Simulation summary

Formula	Space group	System	Method	Cell volume per atom [Å³ per atom]	experiment
Ag2CuSbS4	I-42m	-	r2SCAN	22	-
AuCl₃ (gold trichloride)	P2₁/c	pressure: 2 GPa	MACE-MPA-0+D3(BJ) (machine-learned potential)	24	AuCl3 (P21/c) at ambient pressure: volume 26.81 Å³/atom (diffraction)
stannite Cu2ZnSiS4	I-42m	-0.8% biaxial strain in the (110) plane	PBEsol	17	unstrained Cu2ZnSiS4 (Pmn21): volume 18.26 Å³/atom (296 K, diffraction)
C₆H₁₀Br₂N₂Pt	P2₁/c	-	HSE06+D3	12	volume 12.18 Å³/atom (190 K, diffraction)